Computed values

Compound & Space group & Case & experiment & Method & Remark & Result \\
\hline
orthorhombic C1 N1 Ti3 V1 & Imm2, No. 44 & - & - & MACE-MPA-0 (machine-learned potential) & - & V/N 12.5 Å^3/atom \\
trigonal B1 S1 & P-3m1, No. 164 & - & B1 S1 (rhombohedral (r-B1 S1), R-3m): optical gap = 3.1 eV (powder, absorption onset at 400 nm, p-type, UV-vis absorption) & PBEsol0 & - & theoretical band gap 3.63 eV \\
rhombohedral Pt3 Se8 & R-3, No. 148 & - & - & sX-LDA & - & electronic density of states near the Fermi level (within about 0.4 eV) 0.395 states/eV per atom \\
VInO2 & R-3m & - & - & HISS & doubtful & theoretical band gap 0.97 eV \\
monoclinic ordered In$_{1.5}$Al$_{0.5}$NAs & Cm, No. 8 & - & - & HSE06 & - & theoretical band gap 0.00 eV \\
trigonal Cr1 Hf1 N3 W1 & P3m1, No. 156 & same cell size and shape as CrTiWN$_{3}$ & - & r²SCAN & - & lowest zone-center optical phonon frequency (negative if imaginary) 127.0 cm^-1 \\
orthorhombic Co1 Mn1 Ni1 Pt1 & Pmmm, No. 47 & biaxially strained by +1.5% in the (001) plane & - & HSE06 & - & theoretical band gap 0.00 eV \\
rhombohedral Ba1 Cr1 F6 & R-3m, No. 166 & at a pressure of 12 GPa & Ba1 Cr1 F6 (R-3m) at ambient pressure: a = 7.328, c = 7.137 Å & r²SCAN & - & lattice parameter a 7.042 Å; unit cell dimension c 6.775 Å; ρ$_{calc}$ 5.193 g/cc; average nearest-neighbor distance 1.904 Å; minimum first-shell distance around F 1.802 Å; longest F bond length in the first coordination shell 1.802 Å \\
SrCaAg4S4 & C2/m & - & - & r²SCAN & without LO-TO splitting & maximum zone-center phonon frequency (no LO-TO splitting) 270 cm^-1 \\
delafossite CuAlO$_{2}$ & R-3m, No. 166 & +2% strain applied along the [0001] axis & - & CAM-B3LYP & - & theoretical band gap 6.68 eV \\
rhombohedral As1 Na1 Sn1 & R3m, No. 160 & - & - & MS2 & - & ΔE$_{f}$ -0.34 eV atom⁻¹ \\
cubic O8 Si1 Sn6 & F-43m, No. 216 & shear strain of +1.12% between the [110] and [001] directions & - & PBEsol & without LO-TO splitting & maximum zone-center phonon frequency (no LO-TO splitting) 825 cm^-1 \\
cubic Mo2 Nb1 V1 & Fm-3m, No. 225 & - & - & vdW-DF-C09 & - & V/N 15.3 Å^3/atom \\
scheelite ScVO$_{4}$ & - & biaxially strained by -2% in the (110) plane & - & r²SCAN & - & strain energy 4.187 meV atom⁻¹; average in-plane stress (σ$_{xx}$ + σ$_{yy}$)/2 (tensile > 0) -3.098 GPa \\
Zn7Al & Fm-3m & - & - & r2SCAN-L & - & V/N 14.9 Å^3/atom \\
hexagonal H1 S1 Y1 & P6$_{3}$/mmc, No. 194 & biaxially strained by -1% in the (11-20) plane & - & PET-OMat-S (machine-learned potential) & - & V/N 15.0 Å^3/atom \\